DFT results

Compound, Symmetry, experiment, Method, Volume [Å³ per atom]
HfZr2N4, I-42d, -, DFT (r2SCAN), 15.7
ilmenite-type MgGeO3, R-3, volume = 9.67 Å³/atom (diffraction), DFT-PBEsol, 9.8
PdTe2, P-3m1, "volume = 23.90 Å³/atom (113 K, diffraction)", DFT-PBEsol, 23.9
FeCo4, C2/m, -, EAM (force field), 11.2
Ag2TaSbO6, R-3, -, AM05, 12.1
Ru2IrNi2Al5, P4mm, -, DFT-PBEsol, 12.7
ErTaO4, I-4m2, ErTaO4 (P2/c): volume = 12.17 Å³/atom (diffraction), DFT-PBEsol, 14.5
B4Sb3As, P-43m, -, DFT-PBEsol, 17.1
Cu2ZrP2, P-3m1, -, DFT-PBEsol, 15.0
L12 Ti3Al, -, "Ti3Al (P63/mmc): volume = 16.72 Å³/atom (300 K, diffraction)", DFT-PBE, 16.6
nickeline (NiAs), P63/mmc, volume = 14.07 Å³/atom (diffraction), DFT-PBE, 14.5
NaTaO3, R3c, NaTaO3 (Pnma): volume = 11.74 Å³/atom (diffraction), DFT-PBE, 12.1
NiAgCu2, P4mm, -, DFT (r2SCAN), 12.6
MnBiSbTe4, R3m, -, DFT (LDA), 29.5
In2Ga6As6BiP, Imm2, -, GFN1-xTB (tight binding), 25.7
Na4TeO5, P-1, volume = 11.88 Å³/atom (diffraction), MACE-MPA-0 (machine-learned potential), 13.0